Formula & Space group & Case & Functional & Result & expt. \\
\hline
Ba$_{2}$GeO$_{2}$S$_{2}$ & P2$_{1}$/m, No. 11 & - & GGA-PBEsol & mean electron mass 0.57 m_e & - \\
Cs1 H2 O8 P2 Sc1 & P2$_1$/c, no. 14 & - & MACE-MPA-0 (machine-learned potential) & volume 13.6 Å³/atom & volume = 12.88 Å³/atom (295 K, diffraction) \\
VTaGe & Imma, No. 74 & -1.6% uniaxial strain along [100] & r²SCAN & density of states within about 0.2 eV of the Fermi level 0.654 states/eV per atom; energy relative to the unstrained cell 3.146 meV/atom; uniaxial stress, positive in tension -4.064 GPa & - \\
HfAl$_{2}$BaO$_{6}$ & R$\bar{3}$, No. 148 & - & MACE-MPA-0+D3(BJ) (machine-learned potential) & energy of formation -3.29 eV/atom & - \\